Simulation summary

HISS run on PtMnF6 (space group R-3), +3% uniaxial strain along [11-20] finished: highest spin moment of any atom = 4.471 μ_B
OFR2 run on ULi3O4 (space group I4/mmm), +3% uniaxial strain along [100] finished: highest spin moment of any atom = 1.050 μ_B, total energy per atom referenced to zero strain = 5.621 meV per atom, σ_uniaxial (tensile > 0) = 5.802 GPa
PBEsol run on pyrophanite (TiMnO3) (space group R-3) (remark: not the ground state) finished: highest spin moment of any atom = 4.061 μ_B [lab value: ordered moment 4.6 μB (for Mn, neutron diffraction)]
HSE06 run on MgNiO2 (space group I41/amd), +2% biaxial strain in the (001) plane (remark: not the ground state) finished: highest spin moment of any atom = 1.748 μ_B, total energy per atom referenced to zero strain = 8.066 meV per atom, average in-plane stress (σxx + σyy)/2 (tensile > 0) = 6.668 GPa
MS0 run on GaMn2AgTe4 (space group I-42m), on the lattice of AgMn2InTe4 finished: highest spin moment of any atom = 4.380 μ_B
HSE06 run on Co2La2O3S2 (space group I4/mmm) (remark: not the ground state) finished: highest spin moment of any atom = 2.606 μ_B
TASK run on InRuBa2O6 (space group Fm-3m) (remark: not the ground state) finished: highest spin moment of any atom = 2.109 μ_B
WC run on CuCaF4 (space group P21/c) finished: highest spin moment of any atom = 0.721 μ_B
r2SCAN run on TiVI6 (space group P-31m) (remark: not the ground state) finished: highest spin moment of any atom = 2.483 μ_B
BLYP run on nickel metasilicate (space group R-3), on the lattice of NiGeO3 finished: highest spin moment of any atom = 1.568 μ_B
PBEsol0 run on RbCrS2 (space group R3m), +1% biaxial strain in the (10-10) plane finished: highest spin moment of any atom = 3.021 μ_B, total energy per atom referenced to zero strain = 1.710 meV per atom, average in-plane stress (σxx + σyy)/2 (tensile > 0) = 1.296 GPa
HSE06 run on molybdenum tribromide (space group R-3c) (remark: not the ground state; doubtful: two programs disagree under PBEsol) finished: highest spin moment of any atom = 2.470 μ_B
r2SCAN+rVV10 run on CuSiSO2 (space group Pmc21) (remark: doubtful: the k-mesh, or the interpolation on it, may be too coarse) finished: highest spin moment of any atom = 0.259 μ_B
HSE06+D3(BJ) run on Sc3VO4Br4 (space group Fmm2), at 1.5 GPa finished: highest spin moment of any atom = 1.646 μ_B
r2SCAN run on vanadium ditelluride (space group P-6m2), +2% biaxial strain in the (0001) plane finished: highest spin moment of any atom = 1.254 μ_B
PBEsol+SOC run on orthorhombic copper germanate (space group Pmma), -1% uniaxial strain along [010] (remark: not the ground state) finished: highest spin moment of any atom = 0.612 μ_B, maximum on-site orbital magnetic moment (absolute value) = 0.057 μ_B
BLYP+U run on plutonium trichloride (space group P63/m), +3% biaxial strain in the (0001) plane finished: highest spin moment of any atom = 5.122 μ_B
HSE06 run on MoVF6 (space group R-3), +2.25% uniaxial strain along [11-20] finished: highest spin moment of any atom = 2.002 μ_B, total energy per atom referenced to zero strain = 0.745 meV per atom, σ_uniaxial (tensile > 0) = 0.787 GPa
TM run on PuCs2BrCl5 (space group Cm) finished: highest spin moment of any atom = 4.293 μ_B
PBEsol+U+SOC run on MnAuCsTe2 (space group Cmme) (remark: not the ground state) finished: highest spin moment of any atom = 4.546 μ_B, maximum on-site orbital magnetic moment (absolute value) = 0.011 μ_B
HSE06 run on Pb2VI6 (space group C2/m), on the lattice of VSn2I6 finished: highest spin moment of any atom = 2.828 μ_B
SCAN run on Sr2LaFeO6 (space group Fm-3m), on the lattice of Ba2LaFeO6 finished: highest spin moment of any atom = 2.642 μ_B
HSE06 run on MoK2OF5 (space group I4mm) finished: highest spin moment of any atom = 0.531 μ_B
r2SCAN run on CaFeS2O8 (space group C2/m) finished: highest spin moment of any atom = 3.538 μ_B
HISS run on double perovskite RuLa2LiO6 (remark: not the ground state; doubtful: differences from other cells or methods may come from unequal k-meshes, smearings or other settings) finished: highest spin moment of any atom = 1.925 μ_B [lab value: ordered moment 2.2 μB (for Ru, give or take 0.2, by neutron diffraction)]
PBEsol+SOC run on manganese niobate (space group C2/m) finished: highest spin moment of any atom = 4.466 μ_B, maximum on-site orbital magnetic moment (absolute value) = 0.001 μ_B
r2SCAN0 run on GdKTe2 (space group R-3m), +1.6% uniaxial strain along [0001], other dimensions held finished: highest spin moment of any atom = 6.855 μ_B
PBEsol+U+SOC run on VInSbF6 (space group P3), +2% biaxial strain in the (0001) plane, other dimensions held finished: highest spin moment of any atom = 2.723 μ_B, maximum on-site orbital magnetic moment (absolute value) = 0.052 μ_B
WC run on MnCaF6 (space group R-3) finished: highest spin moment of any atom = 2.651 μ_B
HSE06 run on CdCrF6 (space group R-3), on the lattice of ZnCrF6 finished: highest spin moment of any atom = 1.726 μ_B
WC run on LiFe2IO6 (space group R3), on the lattice of LiNi2IO6 finished: highest spin moment of any atom = 3.547 μ_B
PBEsol run on NiBa3O4 (space group R-3c), +1.2% uniaxial strain along [11-20] finished: highest spin moment of any atom = 1.233 μ_B, total energy per atom referenced to zero strain = 0.834 meV per atom, σ_uniaxial (tensile > 0) = 1.225 GPa